Calculated properties

In the lab, Fe2B (I4/mcm) shows an ordered moment of 1.9 μB (tetragonal CuAl2-type, for Fe).
Q: What does PBEsol give for tetragonal Fe2B (#140)?
A: The density of states N(E) averaged over approximately E_F ± 0.4 eV is 0.865 states/eV per atom, the spin polarization near the Fermi level is -6.33 % and the largest single-site spin moment (m_max) is 1.657 Bohr magnetons.

Task: estimate the PBEsol result for Cd_Ag in tetragonal AgCuIn4 (#97) (substituted fraction x = 1/4).
Answer: density of states N(E) averaged over approximately E_F ± 0.4 eV 0.366 states/eV per atom

Q: What does LDA give for cubic KBa3 (#225)?
A: The density of states N(E) averaged over approximately E_F ± 0.4 eV is 1.550 states/eV per atom and the alloy formation energy referenced to the Im-3m phases of potassium and barium is 123.6 meV per atom.

Task: estimate the rev-vdW-DF2 result for As_Se in trigonal TaWS3Se (#156) (substituted fraction x = 1/4).
Answer: density of states N(E) averaged over approximately E_F ± 0.4 eV 0.563 states/eV per atom

Task: estimate the PBE result for Hf5ZrTiN7 (Cm).
Answer: density of states N(E) averaged over approximately E_F ± 0.4 eV 0.333 states/eV per atom

Task: estimate the RPBE result for neutral V_W in WC-type WN (cell size N_atoms = 36).
Answer: density of states N(E) averaged over approximately E_F ± 0.4 eV 0.418 states/eV per atom

Q: What does PBEsol give for Au_Ni in NiAs-type NiS (Au doping level: 16.7%)?
A: The density of states N(E) averaged over approximately E_F ± 0.4 eV is 0.689 states/eV per atom.

Q: What does PW91 give for Cl_N (next to 2 Hf and 4 Zr) in tetragonal HfZr4N5 (#87) (substituted fraction x = 1/20)?
A: The density of states N(E) averaged over approximately E_F ± 0.4 eV is 0.348 states/eV per atom.